First-principles data

crystal & space group & method & atomic volume [Å³ per atom] & observed \\
\hline
Al$_{2}$YLaO$_{6}$ & R32 & r2SCAN & 10.5 & - \\
ZrTiO$_{4}$ & P$\bar{4}$m2 & SevenNet-l3i5 (machine-learned potential) & 10.9 & - \\
Fe$_{3}$Si & Pm$\bar{3}$m & MACE-MPA-0 (machine-learned potential) & 11.3 & Fe3Si (Fm-3m): volume = 11.34 Å³/atom (diffraction) \\
VTaO$_{5}$ & P2/m & r2SCAN & 11.4 & VTaO5 (Pnma): volume = 16.19 Å³/atom (diffraction) \\